Relaxed structures from a DFT study of interstitial Li in Sb2Te3 (R-3m)

They can include metastable forms and reference structures, such as a clean host or a free molecule. Learned potentials proposed many of the starting structures, and made any amorphous part.

A periodic cell (LiSb20Te30, charge +1), relaxed in r2SCAN+rVV10:
51
Lattice="10.7161 -3.7122 0 -4.2864 2.4748 -10.3073 0 14.8487 0" pbc="T T T"
Te -0.019 9.918 -10.302
Te 2.151 13.656 -10.292
Sb 6.456 8.667 -8.472
Sb 4.283 4.932 -8.354
Sb 2.119 8.702 -8.365
Sb 0.03 12.423 -8.353
Sb 4.272 12.399 -8.356
Sb -2.102 16.12 -8.372
Sb 6.423 1.226 -8.332
Sb 2.15 1.281 -8.298
Sb -0.001 4.986 -8.328
Sb -2.166 8.613 -8.346
Te 4.255 7.439 -6.694
Te -2.15 11.144 -6.706
Te 6.429 11.183 -6.703
Te 4.263 0.032 -6.629
Te -2.158 3.748 -6.639
Te 6.393 3.729 -6.641
Te 2.121 3.771 -6.616
Te -0.028 7.473 -6.637
Te 2.116 11.177 -6.648
Te -0.014 14.896 -6.633
Li 6.43 8.681 -5.171
Te 6.468 -1.211 -3.675
Te 0.022 2.454 -3.706
Te 4.304 2.477 -3.688
Te 8.601 2.471 -3.703
Te 2.158 6.171 -3.695
Te 0.031 9.892 -3.687
Te 2.176 13.606 -3.684
Te 6.431 6.179 -3.629
Te 4.294 9.934 -3.621
Te 8.603 9.927 -3.63
Sb 8.575 -2.413 -1.962
Sb 2.145 1.244 -1.994
Sb 6.437 1.292 -1.988
Sb -0.007 4.94 -2.031
Sb 4.247 4.95 -1.952
Sb 8.59 4.96 -1.979
Sb 2.113 8.648 -1.982
Sb 0.021 12.373 -1.968
Sb 4.313 12.464 -1.972
Sb 6.405 8.696 -1.861
Te 0.007 0.007 -0.007
Te 4.303 0.043 -0.004
Te 8.575 0.019 -0.008
Te 2.131 3.711 -0.011
Te 6.43 3.743 -0.013
Te -0.004 7.405 -0.041
Te 8.575 7.441 -0.012
Te 2.161 11.154 -0.023

A periodic cell (LiSb20Te30, charge +1), relaxed in r2SCAN+rVV10 with forces of up to 0.14 eV/Å left:
51
Lattice="10.7161 -3.7122 0 -4.2864 2.4748 -10.3073 0 14.8487 0" pbc="T T T"
Sb -2.13 8.613 -8.5
Sb 2.133 1.22 -8.378
Sb 6.41 1.175 -8.387
Sb -0.036 4.845 -8.412
Sb 4.249 4.941 -8.395
Sb 6.4 8.645 -8.396
Sb 2.162 8.664 -8.375
Sb 0.026 12.359 -8.409
Sb -2.162 16.033 -8.366
Sb 4.283 12.371 -8.345
Te 4.252 0.009 -6.653
Te -2.181 3.691 -6.677
Te 2.098 3.708 -6.683
Te 6.393 3.689 -6.716
Te -0.015 7.379 -6.731
Te 4.256 7.417 -6.672
Te 2.122 11.138 -6.664
Te 6.397 11.13 -6.659
Te -2.156 11.166 -6.717
Te -0.023 14.843 -6.675
Li -2.071 8.735 -5.25
Te 6.432 -1.267 -3.739
Te 0.004 2.449 -3.749
Te 4.278 2.434 -3.742
Te 8.561 2.44 -3.683
Te 2.153 6.156 -3.725
Te 6.423 6.173 -3.68
Te 4.297 9.848 -3.73
Te 0.026 9.895 -3.67
Te 8.591 9.883 -3.729
Te 2.141 13.56 -3.748
Sb 2.12 1.197 -2.071
Sb 8.563 -2.465 -2.033
Sb 6.379 1.204 -2
Sb -0.006 4.929 -2.027
Sb 4.24 4.899 -2.018
Sb 2.157 8.616 -1.982
Sb 6.442 8.694 -2.028
Sb 4.277 12.331 -2.049
Sb -0.016 12.396 -2.001
Sb 8.539 4.938 -1.9
Te 4.26 -0.041 -0.054
Te 8.557 -0.006 -0.055
Te 2.119 3.674 -0.069
Te 4.299 7.402 -0.062
Te 6.428 11.133 -0.055
Te 6.402 3.693 -0.038
Te -0.018 7.404 -0.048
Te 8.561 7.428 -0.025
Te 2.136 11.113 -0.045
Te -0.016 14.841 -0.044

A periodic cell (LiSb38Te57, charge +1), relaxed in r2SCAN+rVV10:
96
Lattice="-4.2864 9.8991 -10.3073 -15.0026 3.7122 0 -4.2864 12.3739 10.3073" pbc="T T T"
Te -4.288 9.901 -10.299
Sb -17.149 12.372 -8.328
Sb -12.867 12.365 -8.324
Sb -8.575 12.392 -8.293
Te -4.282 7.421 -6.615
Te -15.004 11.137 -6.622
Te -10.723 11.144 -6.609
Te -6.424 11.148 -6.613
Te -12.867 14.846 -6.631
Te -17.146 14.853 -6.636
Te -8.584 14.862 -6.622
Te -10.725 6.177 -3.695
Te -6.428 6.182 -3.699
Te -17.146 9.905 -3.687
Te -12.867 9.908 -3.696
Te -8.575 9.902 -3.707
Te -4.284 9.902 -3.704
Te -15.013 13.626 -3.69
Te -10.713 13.626 -3.689
Te -6.426 13.622 -3.7
Te -17.143 17.331 -3.696
Te -8.562 17.325 -3.671
Te -12.855 17.309 -3.63
Sb -12.864 4.948 -1.979
Sb -8.574 4.932 -2.016
Sb -4.284 4.964 -1.985
Sb -15 8.671 -1.982
Sb -10.726 8.662 -2.013
Sb -6.432 8.661 -2.01
Sb -17.162 12.379 -1.991
Sb -12.874 12.398 -2.012
Sb -8.572 12.38 -2.011
Sb -19.284 16.097 -2.015
Sb -15.034 16.097 -1.969
Sb -6.422 16.089 -1.977
Sb -17.161 19.788 -1.954
Sb -10.672 16.085 -1.947
Sb -8.539 19.784 -1.947
Sb -12.85 19.805 -1.824
Te -10.714 3.703 -0.003
Te -6.432 3.712 -0.003
Te -2.149 3.726 0
Te -12.859 7.429 -0.012
Te -8.575 7.413 -0.026
Te -4.296 7.434 -0.008
Te -15.012 11.149 -0.004
Te -10.728 11.145 -0.025
Te -6.423 11.144 -0.022
Te -8.563 14.843 -0.003
Te -17.154 14.858 -0.001
Te -12.868 14.856 0.001
Te -19.281 18.555 0.003
Te -15.013 18.557 0.021
Te -10.707 18.556 0.024
Te -21.422 22.266 0.006
Te -17.143 22.268 0.007
Te -12.859 22.289 0.023
Sb -8.585 9.894 1.82
Sb -10.715 6.15 1.948
Sb -12.892 9.919 1.946
Sb -10.759 13.616 1.948
Sb -15.003 6.194 1.974
Sb -6.451 6.16 1.956
Sb -17.157 9.919 1.979
Sb -4.275 9.914 1.954
Sb -15.006 13.616 1.98
Sb -6.402 13.602 1.972
Sb -17.151 17.317 2.013
Sb -12.861 17.323 2.007
Sb -8.559 17.304 2.008
Sb -19.275 21.035 1.99
Sb -15.005 21.043 2.007
Sb -10.707 21.04 2.01
Te -6.419 8.65 3.632
Te -10.737 8.655 3.625
Te -8.579 12.389 3.632
Te -15.008 8.677 3.671
Te -17.156 12.384 3.68
Te -12.868 12.377 3.673
Te -19.292 16.081 3.694
Te -15.007 16.082 3.7
Te -10.718 16.076 3.685
Te -6.423 16.076 3.689
Te -17.149 19.8 3.702
Te -12.859 19.803 3.702
Li -8.572 9.898 5.15
Te -14.994 11.133 6.624
Te -17.142 14.839 6.632
Te -12.849 14.838 6.619
Te -8.568 14.855 6.63
Te -19.292 18.565 6.632
Te -6.411 11.148 6.683
Te -10.728 11.15 6.672
Sb -14.994 13.598 8.324
Sb -10.696 13.639 8.35
Sb -6.433 13.654 8.359

A periodic cell (LiSb38Te57, charge +1), relaxed in r2SCAN+rVV10:
96
Lattice="-4.2864 9.8991 -10.3073 -15.0026 3.7122 0 -4.2864 12.3739 10.3073" pbc="T T T"
Sb -17.155 12.357 -8.497
Sb -12.849 12.377 -8.362
Sb -8.583 12.369 -8.34
Te -4.286 7.416 -6.706
Te -14.996 11.117 -6.707
Te -10.717 11.142 -6.658
Te -6.435 11.138 -6.667
Te -17.152 14.863 -6.713
Te -12.855 14.842 -6.647
Te -8.568 14.839 -6.638
Li -17.085 12.436 -5.181
Te -10.713 6.195 -3.657
Te -6.428 6.194 -3.658
Te -8.579 17.312 -3.653
Te -17.136 9.9 -3.598
Te -12.848 9.9 -3.63
Te -8.565 9.898 -3.641
Te -4.283 9.915 -3.599
Te -14.99 13.627 -3.581
Te -10.713 13.603 -3.638
Te -6.421 13.602 -3.644
Te -17.14 17.336 -3.631
Te -12.862 17.327 -3.631
Sb -12.848 4.959 -1.982
Sb -8.554 4.966 -1.99
Sb -4.301 4.965 -1.955
Sb -10.701 8.665 -1.959
Sb -8.56 12.368 -1.96
Sb -10.709 16.087 -1.955
Sb -6.421 16.074 -1.992
Sb -17.131 19.82 -1.962
Sb -12.843 19.809 -1.958
Sb -8.569 19.801 -1.99
Sb -14.956 8.669 -1.934
Sb -6.434 8.657 -1.94
Sb -12.818 12.368 -1.927
Sb -19.258 16.115 -1.94
Sb -14.993 16.137 -1.921
Sb -17.133 12.382 -1.809
Te -10.698 3.719 -0.018
Te -6.433 3.722 0.001
Te -2.154 3.721 0.002
Te -12.846 7.42 0.002
Te -8.558 7.418 0.005
Te -4.298 7.42 0.024
Te -14.986 11.132 0.033
Te -10.706 11.129 0.011
Te -6.422 11.129 0.006
Te -12.855 14.847 0.016
Te -8.567 14.84 0.002
Te -17.14 14.865 0.034
Te -19.283 18.559 0.006
Te -15.001 18.575 0.01
Te -10.711 18.559 -0.003
Te -21.431 22.254 -0.023
Te -17.147 22.282 0.003
Te -12.862 22.281 0.002
Sb -15.055 6.186 1.93
Sb -8.574 17.279 1.941
Sb -19.313 20.992 1.941
Sb -10.745 21.04 1.944
Sb -10.693 6.177 1.955
Sb -6.44 6.168 2.003
Sb -17.155 9.891 1.989
Sb -12.851 9.876 1.996
Sb -8.562 9.891 1.977
Sb -4.291 9.897 1.994
Sb -15 13.607 1.999
Sb -10.727 13.601 1.97
Sb -6.44 13.59 1.972
Sb -17.145 17.332 2.002
Sb -12.859 17.322 1.967
Sb -15.014 21.044 1.972
Te -15.006 8.652 3.648
Te -10.705 16.083 3.645
Te -6.427 16.073 3.644
Te -12.856 19.805 3.646
Te -10.7 8.649 3.654
Te -6.427 8.657 3.669
Te -17.141 12.371 3.67
Te -12.848 12.367 3.665
Te -8.57 12.369 3.654
Te -19.284 16.088 3.666
Te -14.988 16.094 3.665
Te -17.147 19.808 3.655
Te -15.002 11.136 6.65
Te -17.146 14.851 6.646
Te -10.713 11.144 6.663
Te -6.434 11.147 6.657
Te -12.855 14.852 6.652
Te -8.581 14.863 6.66
Te -19.286 18.576 6.664
Sb -14.99 13.616 8.323
Sb -10.717 13.618 8.343
Sb -6.435 13.637 8.323
Te -4.298 12.378 10.282

A periodic cell (LiSb20Te30, charge +1), relaxed in r2SCAN+rVV10:
51
Lattice="10.7161 -3.7122 0 -4.2864 2.4748 -10.3073 0 14.8487 0" pbc="T T T"
Te -2.104 6.17 -10.299
Te 2.129 6.203 -10.298
Te -4.263 9.915 -10.294
Te 4.324 9.984 -10.285
Sb 4.216 5.001 -8.459
Sb -2.159 15.938 -8.474
Sb 6.422 1.22 -8.375
Sb -2.125 8.698 -8.367
Sb 2.242 8.746 -8.447
Sb 2.122 1.224 -8.323
Sb 0.03 4.912 -8.327
Sb 6.44 8.653 -8.293
Sb 0.027 12.361 -8.346
Sb 4.296 12.426 -8.284
Te -2.172 3.589 -6.697
Te 6.348 3.759 -6.678
Te 4.27 7.444 -6.663
Te 0.087 7.493 -6.662
Te -0.04 14.85 -6.655
Te 4.269 0.053 -6.611
Te 2.136 3.722 -6.643
Te -2.146 11.147 -6.626
Te 2.143 11.17 -6.63
Te 6.419 11.162 -6.62
Li -2.131 6.168 -6.005
Te 6.438 -1.246 -3.688
Te 0.013 2.482 -3.681
Te 4.304 2.46 -3.691
Te 2.158 6.141 -3.705
Te 6.466 6.187 -3.681
Te 0.016 9.875 -3.703
Te 4.32 9.872 -3.724
Te 8.601 9.88 -3.716
Te 2.18 13.607 -3.719
Te 8.599 2.504 -3.397
Sb 2.154 8.633 -2.064
Sb 0.049 12.403 -2.053
Sb 8.573 -2.479 -2.008
Sb 2.127 1.25 -1.99
Sb 4.271 4.968 -2.027
Sb 6.435 8.687 -1.991
Sb 4.295 12.357 -1.993
Sb 6.364 1.199 -1.931
Sb 0.046 4.897 -1.853
Sb 8.568 5.067 -1.894
Te 4.266 -0.025 -0.003
Te 8.562 -0.015 -0.015
Te 4.297 7.426 -0.021
Te 2.145 11.09 -0.039
Te 6.434 11.147 -0.008
Te -0.004 14.843 -0.036

A periodic cell (LiSb20Te30, charge +1), relaxed in HSE06:
51
Lattice="10.7161 -3.7122 0 -4.2864 2.4748 -10.3073 0 14.8487 0" pbc="T T T"
Te -0.014 9.918 -10.304
Te 2.148 13.651 -10.291
Sb 6.46 8.663 -8.485
Sb 4.29 4.932 -8.359
Sb 2.123 8.698 -8.366
Sb 0.033 12.419 -8.353
Sb 4.276 12.394 -8.358
Sb -2.099 16.116 -8.377
Sb 6.425 1.22 -8.339
Sb 2.154 1.275 -8.306
Sb 0.002 4.979 -8.335
Sb -2.168 8.612 -8.349
Te 4.271 0.026 -6.656
Te -2.152 3.741 -6.668
Te 6.403 3.721 -6.669
Te 2.132 3.757 -6.651
Te 4.268 7.437 -6.712
Te -0.027 7.463 -6.668
Te -2.152 11.145 -6.723
Te 2.125 11.171 -6.673
Te 6.435 11.163 -6.723
Te -0.003 14.888 -6.663
Li 6.431 8.678 -5.17
Te 6.459 -1.209 -3.652
Te 0.015 2.463 -3.673
Te 4.299 2.482 -3.654
Te 8.59 2.482 -3.673
Te 2.151 6.183 -3.667
Te 0.021 9.903 -3.657
Te 2.172 13.615 -3.657
Te 6.429 6.193 -3.608
Te 4.298 9.929 -3.603
Te 8.59 9.925 -3.613
Sb 8.571 -2.414 -1.959
Sb 2.141 1.247 -1.986
Sb 6.436 1.294 -1.983
Sb -0.011 4.953 -2.02
Sb 8.586 4.965 -1.974
Sb 2.108 8.652 -1.978
Sb 0.02 12.38 -1.965
Sb 4.31 12.466 -1.976
Sb 4.245 4.957 -1.95
Sb 6.4 8.699 -1.848
Te 0.004 0.007 -0.007
Te 4.3 0.036 -0.008
Te 8.574 0.019 -0.008
Te 2.135 3.715 -0.009
Te 6.429 3.743 -0.013
Te -0.005 7.425 -0.035
Te 8.574 7.442 -0.012
Te 2.158 11.154 -0.022

A periodic cell (LiSb20Te30, net moment 1 μB), relaxed in HSE06:
51
Lattice="10.7161 -3.7122 0 -4.2864 2.4748 -10.3073 0 14.8487 0" pbc="T T T"
Te -0.014 9.916 -10.302
Te 2.147 13.655 -10.29
Sb 6.46 8.667 -8.486
Sb 4.292 4.933 -8.369
Sb -2.166 8.614 -8.355
Sb 2.126 8.697 -8.368
Sb 0.033 12.421 -8.358
Sb 4.276 12.394 -8.362
Sb -2.099 16.113 -8.381
Sb 6.428 1.219 -8.346
Sb 2.157 1.274 -8.313
Sb 0.007 4.978 -8.342
Te 4.267 0.025 -6.669
Te -2.155 3.741 -6.682
Te 6.399 3.719 -6.683
Te 2.128 3.76 -6.666
Te 4.269 7.439 -6.723
Te -0.029 7.464 -6.681
Te -2.156 11.146 -6.734
Te 2.12 11.172 -6.684
Te 6.429 11.164 -6.732
Te -0.007 14.888 -6.675
Li 6.431 8.679 -5.168
Te 0.017 2.464 -3.659
Te 8.596 2.485 -3.658
Te 2.152 6.184 -3.653
Te 6.463 -1.208 -3.641
Te 4.301 2.482 -3.645
Te 6.432 6.196 -3.597
Te 0.025 9.9 -3.645
Te 4.301 9.928 -3.594
Te 8.59 9.923 -3.603
Te 2.174 13.613 -3.644
Sb 8.57 -2.417 -1.954
Sb 2.136 1.249 -1.982
Sb 6.434 1.294 -1.978
Sb -0.013 4.951 -2.011
Sb 8.584 4.967 -1.967
Sb 2.111 8.652 -1.973
Sb 0.019 12.378 -1.962
Sb 4.31 12.461 -1.97
Sb 4.243 4.957 -1.947
Sb 6.401 8.696 -1.844
Te 0.004 0.007 -0.008
Te 4.298 0.037 -0.007
Te 8.574 0.019 -0.009
Te 2.134 3.714 -0.01
Te 6.428 3.743 -0.012
Te -0.002 7.418 -0.037
Te 8.574 7.443 -0.011
Te 2.158 11.157 -0.025

A periodic cell (LiSb20Te30, charge +1), relaxed in DD-RSH-CAM:
51
Lattice="10.7161 -3.7122 0 -4.2864 2.4748 -10.3073 0 14.8487 0" pbc="T T T"
Te -0.016 9.918 -10.304
Te 2.148 13.653 -10.292
Sb 6.458 8.664 -8.473
Sb 4.289 4.933 -8.353
Sb 2.122 8.699 -8.359
Sb 4.275 12.396 -8.351
Sb -2.1 16.117 -8.37
Sb 6.425 1.222 -8.331
Sb 2.153 1.276 -8.298
Sb 0.003 4.981 -8.327
Sb -2.168 8.614 -8.344
Sb 0.033 12.42 -8.347
Te 4.263 7.436 -6.685
Te -2.149 11.143 -6.696
Te 6.434 11.17 -6.696
Te 4.269 0.028 -6.625
Te -2.153 3.743 -6.638
Te 6.4 3.724 -6.64
Te 2.129 3.761 -6.619
Te -0.028 7.466 -6.637
Te 2.123 11.172 -6.644
Te -0.007 14.889 -6.632
Li 6.431 8.678 -5.17
Te 6.462 -1.211 -3.682
Te 0.017 2.46 -3.705
Te 4.3 2.48 -3.685
Te 8.592 2.48 -3.704
Te 2.155 6.181 -3.697
Te 0.023 9.902 -3.687
Te 2.173 13.612 -3.688
Te 6.43 6.187 -3.635
Te 4.295 9.931 -3.63
Te 8.595 9.927 -3.64
Sb 8.572 -2.415 -1.966
Sb 2.141 1.246 -1.995
Sb 6.436 1.292 -1.991
Sb -0.01 4.951 -2.028
Sb 4.245 4.955 -1.956
Sb 8.587 4.963 -1.981
Sb 2.108 8.651 -1.985
Sb 0.021 12.379 -1.971
Sb 4.31 12.464 -1.982
Sb 6.402 8.697 -1.859
Te 0.004 0.007 -0.006
Te 4.301 0.038 -0.007
Te 8.574 0.019 -0.008
Te 2.133 3.713 -0.01
Te 6.429 3.743 -0.013
Te -0.005 7.422 -0.035
Te 8.574 7.442 -0.012
Te 2.16 11.154 -0.022

A periodic cell (LiSb20Te30, net moment 1 μB), relaxed in DD-RSH-CAM:
51
Lattice="10.7161 -3.7122 0 -4.2864 2.4748 -10.3073 0 14.8487 0" pbc="T T T"
Te -0.017 9.916 -10.302
Te 2.147 13.658 -10.291
Sb 6.457 8.668 -8.475
Sb 4.29 4.933 -8.362
Sb 2.124 8.699 -8.361
Sb 0.031 12.421 -8.351
Sb 4.274 12.395 -8.356
Sb -2.1 16.115 -8.374
Sb 6.426 1.221 -8.338
Sb 2.155 1.275 -8.305
Sb 0.005 4.98 -8.333
Sb -2.167 8.615 -8.349
Te -2.156 3.741 -6.651
Te 6.396 3.72 -6.654
Te 4.264 7.437 -6.696
Te -0.03 7.465 -6.65
Te -2.153 11.143 -6.707
Te 2.118 11.171 -6.654
Te 6.428 11.169 -6.705
Te 4.265 0.025 -6.639
Te 2.126 3.762 -6.634
Te -0.011 14.888 -6.645
Li 6.431 8.679 -5.168
Te 6.466 -1.208 -3.67
Te 0.019 2.462 -3.691
Te 4.303 2.482 -3.676
Te 8.597 2.485 -3.689
Te 2.156 6.184 -3.684
Te 0.027 9.901 -3.675
Te 2.175 13.612 -3.674
Te 6.433 6.191 -3.623
Te 4.298 9.932 -3.621
Te 8.595 9.926 -3.63
Sb 8.572 -2.418 -1.96
Sb 2.137 1.248 -1.99
Sb 6.435 1.292 -1.987
Sb -0.011 4.95 -2.019
Sb 4.245 4.956 -1.954
Sb 8.587 4.965 -1.974
Sb 2.113 8.651 -1.98
Sb 0.021 12.377 -1.968
Sb 4.31 12.46 -1.976
Sb 6.403 8.695 -1.855
Te 0.004 0.007 -0.008
Te 4.3 0.039 -0.007
Te 8.574 0.019 -0.009
Te 2.132 3.712 -0.01
Te 6.428 3.743 -0.012
Te -0.002 7.416 -0.036
Te 8.574 7.443 -0.011
Te 2.161 11.157 -0.024
